Calculated properties

r2SCAN+U gives KPdCrF6 (space group No. 163) a ΔH_f of -2.53 eV/atom.

r2SCAN+U predicts that LiMn2CrO6 (space group No. 146) has a ΔH_f of -2.09 eV/atom.

r²SCAN predicts that ZrSiSb (space group No. 63) has a ΔH_f of -0.38 eV/atom.

r2SCAN+rVV10 predicts that K2Tl2Al3F13 (space group No. 10) has a ΔH_f of -3.37 eV/atom.

r²SCAN predicts that Al3BO6 (space group No. 31) has a ΔH_f of -3.08 eV/atom.

r2SCAN+U predicts that Rb3VBr3Cl2 (space group No. 193) has a ΔH_f of -1.79 eV/atom.

r2SCAN+rVV10 predicts that Tl2Hf3Se4Br6 (space group P-3) has a ΔH_f of -1.43 eV/atom.

r²SCAN predicts that Rb3OBr (space group No. 221) has a ΔH_f of -1.43 eV/atom.

r2SCAN+rVV10 predicts that Rb2PtBr2Cl3 (space group No. 139) has a ΔH_f of -1.42 eV/atom.

PBE gives WSe2 (space group No. 156) a ΔH_f of -0.42 eV/atom. Measurements on WSe2 (P63/mmc) find a formation enthalpy of -190 kJ/mol (at 298 K).

r²SCAN predicts that CsYS2 (space group No. 166) has a ΔH_f of -2.14 eV/atom.

r2SCAN0 gives SiO2 (space group Fd-3m) a ΔH_f of -3.08 eV/atom. In experiments on it, the formation enthalpy is -906 kJ/mol (β cristobalite, 298 K).

r²SCAN predicts that Pb6As2S11 (space group No. 147) has a ΔH_f of -0.34 eV/atom.

HSE06 gives Co2O2(SO4)·3H2O (space group No. 9) a ΔH_f of -1.14 eV/atom.

r²SCAN gives YNi5Ge2Si (space group No. 63) a ΔH_f of -0.54 eV/atom.

r²SCAN predicts that CsKCrI4 (space group No. 119) has a ΔH_f of -1.23 eV/atom.

r²SCAN gives Dy3Mg2MoS8 (space group P-43m) a ΔH_f of -1.88 eV/atom.

r²SCAN predicts that K3PS4 (space group I-43m) has a ΔH_f of -1.14 eV/atom.

r2SCAN+U gives BaFeTeO6 (space group No. 5) a ΔH_f of -1.82 eV/atom.

PBE predicts that m-GaTe has a ΔH_f of -0.37 eV/atom. In experiments on it, the formation enthalpy is -78.8 kJ/mol (298 K, calorimetry).

r²SCAN predicts that CsKMgPb (space group No. 129) has a ΔH_f of -0.20 eV/atom.

r²SCAN gives Nb3Mo (space group No. 65) a ΔH_f of -0.04 eV/atom.

PBE gives CoFeF6 (space group No. 148) a ΔH_f of -1.97 eV/atom.

r²SCAN gives SrPd2AuAl2 (space group No. 65) a ΔH_f of -0.78 eV/atom.

r2SCAN+U gives Ag2FeO4 (space group No. 70) a ΔH_f of -0.58 eV/atom.

r²SCAN gives FeGaSb2 (space group I-42d) a ΔH_f of 0.15 eV/atom.

r²SCAN predicts that Ca2In (space group No. 62) has a ΔH_f of -0.47 eV/atom.

r²SCAN predicts that Na9Fe3S8 (space group No. 8) has a ΔH_f of -1.07 eV/atom.

r²SCAN gives Th3PaN (space group Pm-3m) a ΔH_f of -0.57 eV/atom.

r²SCAN predicts that Th2SnN2Br (space group P4/nmm) has a ΔH_f of -1.78 eV/atom.

r2SCAN+U gives MnTcI3Br3 (space group No. 1) a ΔH_f of -0.67 eV/atom.

r²SCAN gives ScTi2Co4Sn (space group No. 139) a ΔH_f of -0.41 eV/atom.